Simulation summary

Calculations on ZnGePAs (space group R3m) with PET-OMat-S (machine-learned potential) yield a shear modulus (Hill average) of 34.11 GPa, a Young's modulus (Hill average) of 85.90 GPa, an elastic constant C11 of 121.3 GPa, an elastic constant C12 of 46.00 GPa, an elastic constant C13 of 23.34 GPa and an elastic constant C33 of 111.0 GPa.

Calculations on delafossite LaCuO2 (space group R-3m) (+2.4% biaxial strain in the (0001) plane) with r2SCAN+D3(BJ)-ATM+SOC yield an energy relative to the unstrained cell of 10.75 meV/atom and a mean in-plane stress, positive in tension of 3.902 GPa.

Calculations on SnMgCu2SSe3 (space group Cm) (using the Cu2CdSnSSe3 cell parameters) with DFT (r2SCAN) yield a lowest optical phonon at the zone centre (negative if imaginary) of 61.85 cm⁻¹.

Calculations on aluminum arsenide (AlAs) (under biaxial strain of +1.5% in the (110) plane) with DFT (r2SCAN) (remark: without LO-TO splitting) yield a highest zone-center phonon frequency of 352 cm⁻¹. Measurements on unstrained AlAs (zinc blende, F-43m) find a highest zone-centre phonon of 363 cm⁻¹ (Raman).

With DFT-PBEsol, we obtain for InGaAl2P4 (space group Cm) (-1.5% biaxial strain in the (001) plane) a volume of 21 Å³ per atom.

Calculations on AlPd2Fe2 (space group R-3m) with DFT (r2SCAN) yield a density of 8.564 g/cm³, a mean distance to the nearest neighbour of 2.555 Å, a lattice constant a of 4.187 Å, a lattice constant c of 13.47 Å and a mean distance from the Pd site to its 8 nearest neighbours of 2.627 Å.

With r2SCAN+rVV10, we obtain for Mn2SnS6 (space group P-3m1) a largest spin moment on one atom of 3.262 μB.

With BLYP, we obtain for ZnAgCu2 (space group P4/mmm) a volume of 15 Å³ per atom.

Calculations on NbGa (space group Cmmm) with r2SCAN+rVV10 yield a volume of 16 Å³ per atom.

With DFT-PBEsol, we obtain for Sc2S (space group P63/mmc) (using the Sc2Se cell parameters) a calculated band gap of 0.0 eV.

Calculations on Al2VTi3C2 (space group P3m1) with DFT-PBEsol (remark: doubtful: the average over energy may be far from the value at the Fermi level itself, and can even change the other way) yield a density of states within about 0.2 eV of the Fermi level of 0.425 states/eV per atom.

With HSE06+D3(BJ), we obtain for SnPt3S8 (space group C2/m) a volume of 18 Å³ per atom.

With DFT (r2SCAN), we obtain for Ga2ZnGeN4 (space group Pmm2) a lowest optical phonon at the zone centre (negative if imaginary) of 133.7 cm⁻¹, a mean lattice thermal conductivity at 300 K of 62.56 W/(m K) and a mean lattice thermal conductivity at 300 K with a single isotope of each element of 68.09 W/(m K).

With DFT-PBEsol, we obtain for Sc3AsS2 (space group P-3m1) a formation energy of -1.8 eV per atom.

With DFT (LDA), we obtain for TiYN2 (space group R-3m) (using the YHfN2 cell parameters) a density of states within about 0.2 eV of the Fermi level of 0.366 states/eV per atom and a mean Fermi velocity of 5.267 10⁵ m/s.

Calculations on W3Al2V (space group P4/mmm) with DFT (r2SCAN) yield a lowest optical phonon at the zone centre (negative if imaginary) of 103.0 cm⁻¹.